DFT results

Task: estimate the DFT-PBEsol result for monoclinic Al<sub>8</sub>C<sub>3</sub>Sn<sub>3</sub> (C2/m).
Answer: volume 17.3 Å³ per atom

Q: What does DFT-PBEsol give for a free-standing 2D crystal of Mo<sub>3</sub>S<sub>5</sub>Se?
A: The mean distance to the nearest neighbour is 2.403 Å, the height between the outermost atoms is 3.292 Å, the lattice constant a is 3.161 Å, the lattice constant b is 16.41 Å and the mean distance from the Mo site to its 6 nearest neighbours is 2.412 Å.

Q: What does PET-OMat-S (machine-learned potential) give for trigonal Cd<sub>4</sub>S<sub>2</sub>SeTe (P3m1)?
A: The elastic constant C44 is 12.63 GPa, the Poisson's ratio (Hill average) is 0.350, the longitudinal speed of sound in a polycrystal is 3.574 km/s, the transverse speed of sound in a polycrystal is 1.716 km/s and the elastic Debye temperature is 185.9 K.

Experimentally, K2CO3 (P21/c) has a volume of 15.66 Å³/atom (diffraction).
Task: estimate the DFT (r2SCAN) result for monoclinic K<sub>2</sub>CO<sub>3</sub> (P2<sub>1</sub>/c).
Answer: volume 15.5 Å³ per atom

Q: What does DFT-PBEsol give for monoclinic Zr<sub>3</sub>HfO<sub>8</sub> (zirconium hafnium oxide) (C2/c)?
A: The volume is 11.0 Å³ per atom.

Q: What does SevenNet-0 (machine-learned potential) give for rhombohedral HfTi<sub>3</sub>NbN<sub>5</sub> (hafnium titanium niobium nitride) (R3m)?
A: The volume is 10.3 Å³ per atom.

Q: What does rVV10 give for trigonal GeSc<sub>4</sub>Te<sub>7</sub> (P-3m1)?
A: The formation energy is -0.96 eV per atom.

Q: What does rSCAN give for monoclinic intermetallic MnFeNi<sub>2</sub> (C2/m) (remark: not the ground state; doubtful: it includes the strain energy of another functional's geometry)?
A: The formation energy is 0.03 eV per atom.

Task: estimate the BLYP result for orthorhombic intermetallic Nb<sub>2</sub>CuAl (Pmmm) (-0.5% (001) biaxial strain).
Answer: density of states within about 0.2 eV of the Fermi level 0.680 states/eV per atom

Q: What does DFT-PBEsol give for orthorhombic TaNbN<sub>2</sub> (tantalum niobium nitride) (Imm2) (remark: without LO-TO splitting)?
A: The highest zone-center phonon frequency is 601 cm⁻¹.

Q: What does DFT-PBE give for trigonal IrCoNiSi<sub>6</sub> (iridium cobalt nickel silicide) (P3m1) (remark: doubtful: it includes the strain energy of another functional's geometry)?
A: The formation energy is -0.40 eV per atom.

Q: What does GLLB-SC give for 3R-MoSSe (+1% (0001) biaxial strain)?
A: The mean electron effective mass is 0.62 electron masses.

Q: What does revPBE give for L12-ordered Fe<sub>3</sub>Pd?
A: The formation energy is 0.04 eV per atom.

Task: estimate the DFT-PBEsol result for LiMnNbO4 (P4322) (remark: not the ground state).
Answer: net magnetic moment 0.71 μB per atom

Task: estimate the DFT-PBEsol result for trigonal Zn<sub>2</sub>STe (P3m1) (-2.25% biaxial strain parallel to (11-20), zero out-of-plane strain).
Answer: lowest optical phonon at the zone centre (negative if imaginary) 42.31 cm⁻¹

Measurements on NbCl5 (C2/m) find a volume of 26.79 Å³/atom (diffraction).
Task: estimate the PBE+D3(BJ) result for tetragonal NbCl<sub>5</sub> (niobium chloride) (I4/m).
Answer: volume 26.6 Å³ per atom

Task: estimate the DFT-PBE result for orthorhombic VTaGe<sub>4</sub> (vanadium tantalum germanide) (Pmc2<sub>1</sub>) (+1% uniaxial deformation along [001]).
Answer: density of states within about 0.4 eV of the Fermi level 0.572 states/eV per atom

Q: What does SevenNet-0 (machine-learned potential) give for orthorhombic AuGaSSe (I2<sub>1</sub>2<sub>1</sub>2<sub>1</sub>) (remark: doubtful: it relaxed to a cell whose proportions differ from the given one's by over 8%)?
A: The volume is 23.2 Å³ per atom.

Task: estimate the hybrid DFT (HSE06) result for trigonal CdZnO<sub>2</sub> (cadmium zinc oxide) (P3m1).
Answer: theoretical band gap 0.87 eV

As measured, MgF2 (P42/mnm) has a volume of 10.87 Å³/atom (diffraction).
Q: What does DFT-PBE give for rutile MgF2 (P42/mnm)?
A: The volume is 11.7 Å³ per atom.

Task: estimate the DFT-PBEsol result for orthorhombic ZrTaSi<sub>2</sub> (zirconium tantalum silicide) (Pmm2) (at p = 2.5 GPa).
Answer: density of states within about 0.4 eV of the Fermi level 0.470 states/eV per atom

Task: estimate the PET-OMat-S (machine-learned potential) result for trigonal InAl<sub>2</sub>P<sub>3</sub> (indium aluminum phosphide) (P3m1).
Answer: volume 22.6 Å³ per atom

Task: estimate the PW91 result for VMoN2 (P-6m2) (remark: doubtful: it includes the strain energy of another functional's geometry).
Answer: formation energy -1.02 eV per atom

In the lab, unstrained InP (F-43m) shows a volume of 25.03 Å³/atom (diffraction).
Q: What does Vashishta (force field) give for zinc-blende InP (F-43m) (-1% uniaxial deformation along [110])?
A: The volume is 25.2 Å³ per atom.